DFT results

We ran r2SCAN on Mg2Zn2OTe3 (Cm) and found that its volume is 25 Å³ per atom. We ran LDA on LuTe (P4/nmm, tetragonal) and found that its volume is 25 Å³ per atom. In the lab, LuTe (Fm-3m) shows a volume of 26.48 Å³/atom (diffraction). We ran LDA on ordered GaP0.4Sb0.6 (I-4m2, tetragonal) and found that its volume is 24 Å³ per atom. When Zr2PdSb3 (P-4m2, tetragonal) is calculated with SCAN, the volume is 22 Å³ per atom.